Calculated properties

Formula & Space group & Case & Functional & Result & experiment \\
\hline
Ru2 Si1 & Pnma & - & DFT (LDA) & B0 300 GPa & - \\
Ba4Ti3O10 & Fmm2 & - & r2SCANh & calculated electronic band gap 3.62 eV & - \\
Ga3 Ge2 O14 Sr3 Ta1 & P321 & - & DFT-r2SCAN & electronic dielectric permittivity εel (r2SCAN meta-GGA) 3.38 & - \\
Al1 O6 Y3 & R-3 & (21-31) slab & DFT-r2SCAN & IP 5.41 eV & - \\
YbSe2 & P4/nmm & - & DFT-r2SCAN & shear modulus 29 GPa; Young's modulus E 77 GPa & - \\
Sc9Cd3O2 & P-3m1 & (02-21) surface & DFT-r2SCAN & work function Φ 3.92 eV & - \\
Mg3Ag3Ga8 & Pm-3m & - & DFT-r2SCAN & net magnetization 0.00 μB/atom & - \\
popovite (Cu5O2(AsO4)2) & - & - & r2SCAN+U, Reuss's bound at 300 K & bulk modulus at room temperature (Reuss average, r2SCAN+U) 67.4 GPa & - \\
Co5 Ga2 Mn1 & I4/mmm & - & DFT-r2SCAN & calculated electronic band gap 0.00 eV & - \\
Ir2 O6 Sr1 & P-31m & - & DFT-r2SCAN & volume 14.1 Å³/atom & - \\
PbCl2-type BaBrCl & Pnma & - & r2SCAN+rVV10 & shear modulus 17 GPa; Young's modulus E 43 GPa & - \\
Pd5 Sr1 & P6/mmm & - & r2SCAN with the coupling to phonons & Sommerfeld coefficient γ (r2SCAN, SOC-corrected where applicable) 16.94 mJ/(mol K²) & - \\
Cu1 I5 Y4 & C2/m & - & DFT-HSE06 & ρ 5.15 g/cm³; formation energy ΔEcp relative to the most competing phases 14 meV atom⁻¹ & - \\
melilite-type Ca2BeSi2O7 & - & - & DFT-r2SCAN & volume 11.4 Å³/atom & volume 11.50 Å³/atom (diffraction) \\
CdGa4Sb4S & R3m & temperature: 900, doping: 19 & scattering in proportion to the density of states in r2SCAN with spin-orbit coupling & n-type Seebeck coefficient S (10¹⁹ cm⁻³, 900 K, DOS-proportional scattering) -37 uV/K; p-type Seebeck coefficient S (10¹⁹ cm⁻³, 900 K, DOS-proportional scattering) -81 uV/K & - \\
Al1 Ca3 N3 & P21/c & - & DFT-r2SCAN & B0 103 GPa & - \\
Ge4 Se1 Te3 & R3m & - & strained cells' stresses (r2SCAN+rVV10) & P-wave modulus (AMSET input) 73 GPa & - \\
Cl6 K1 Mo1 Rb2 & Fm-3m & - & DFT-HSE06 & largest local moment 2.07 Bohr magnetons; Js 0.00 T; energetic preference for ferromagnetism over the lowest-lying alternative ordering -2 meV per magnetic atom & - \\
Ga-jadeite (NaGaSi2O6) & - & - & DFT-HSE06 & calculated electronic band gap 6.45 eV & - \\
Ti2Ta3Mo4 & I4/mmm & spin-orbit: if heavy & Ziman's formula (on r2SCAN's electron-phonon coupling, with PBEsol's spin-orbit correction) & phonon-limited TCR at room temperature (r2SCAN, including any SOC correction) 0.362 % per K & - \\
Sr3Al2As4 & C2/c & - & GLLB-SC & calculated difference between the direct and fundamental band gaps (GLLB-SC) 0.00 eV & - \\
F7 Li1 O5 V4 & P1 & element: V & r2SCAN+U+V & mean Hubbard parameter U from r2SCAN linear-response calculations 6.44 eV; mean extended Hubbard parameter V for metal–ligand pairs (r2SCAN, linear response) 1.46 eV & - \\
C4 In1 Zr3 & Pm-3m & - & anisotropic Eliashberg theory in r2SCAN & Tc (anisotropic Eliashberg, r2SCAN, any SOC correction included) 0.0 K & - \\
delafossite CuFeO2 & R-3m & - & r2SCAN+U & shear modulus 53 GPa; Young's modulus E 142 GPa & - \\